formula; space group; system; experiment; method; volume [Å³ per atom]
ReO(PO4); C2/c; -; -; r²SCAN; 12.0
KCaAs (potassium calcium arsenide); Pnma; -; -; r2SCAN+rVV10; 29.9
LaIrSi (lanthanum iridium silicide); P4/nmm; NSP calculation; LaIrSi (P213): volume 21.47 Å³/atom (diffraction); PBE; 21.9
MnSbF5; P-1; -; -; r2SCAN+rVV10; 13.5
PdSiBr7; P-1; -; -; r²SCAN; 33.5
MnOF2; P6/mmm; -; -; r2SCAN+U; 14.3
NbBr5 (niobium bromide); P63/mmc; -; NbBr5 (P-1): volume 30.28 Å³/atom (215 K, diffraction); HSE06+D3; 35.7
IrVF6 (iridium vanadium fluoride); R-3; -; -; r2SCAN+U; 12.2
AgO; I41/amd; -; AgO (C2/c): volume 13.31 Å³/atom (diffraction); PBE; 13.3
Cu3PSe4; Pmn21; -; volume 20.39 Å³/atom (diffraction); PBE; 21.1
half-Heusler HfIrAs; -; -; -; PBE; 19.3
K3Ni2F8 (potassium nickel fluoride); Cmmm; -; -; r2SCAN+U; 14.7
Cu2SnTe3 (copper tin telluride); Imm2; -; -; r²SCAN; 28.7
MnCr3S5Br; Cm; -; -; r²SCAN; 18.9
BaGe2S5; Cm; -; BaGe2S5 (Fd-3m): volume 25.84 Å³/atom (diffraction); r²SCAN; 25.0
YBiSe3 (yttrium bismuth selenide); R3m; -; -; PBE; 30.8